First-principles data

Task: estimate the GLLB-SC result for MgGeN2 (I-42d).
Answer: m_h* (harmonic average over directions) 0.627 mₑ

Task: estimate the r²SCAN result for the silver indium gallium oxide Ag3In2GaO6 (C2/m).
Answer: formation energy per atom -1.3 eV per atom

Task: estimate the LDA result for the cadmium gallium selenide CdGa2Se4 (P-42m) (remark: without LO-TO splitting).
Answer: maximum zone-center phonon frequency (no LO-TO splitting) 271 1/cm
In the lab, CdGa2Se4 (I-4) shows a highest zone-centre phonon of 257 cm⁻¹ (single crystal, room-temperature Raman).

Task: estimate the r²SCAN result for Ba2InO3Br (P4/nmm) ((001)-plane biaxial strain: +2%, cell clamped out of plane).
Answer: ⟨d_NN⟩ 2.452 angstrom, shortest In–neighbor distance in the first coordination shell 2.080 angstrom and longest center-to-vertex distance in the In coordination polyhedron 2.198 angstrom

Task: estimate the PBEsol result for CaMgNi4 intermetallic (F-43m).
Answer: lowest zone-centre optic mode frequency (negative when imaginary) 151.0 1/cm

Q: What does PBEsol give for Ti3CoRh2 intermetallic (P4/mmm)?
A: The B_0 is 199 GPa.

Q: What does r²SCAN give for MnPt5 intermetallic (Cmmm) ((010) in-plane biaxial strain of +2%) (remark: without LO-TO splitting)?
A: The maximum zone-center phonon frequency (no LO-TO splitting) is 213 1/cm.

Task: estimate the r²SCAN result for CdSnAsSb (R3m) (under uniaxial strain of +4.5% in the [0001] direction).
Answer: mean lateral strain ε_lat -0.630 %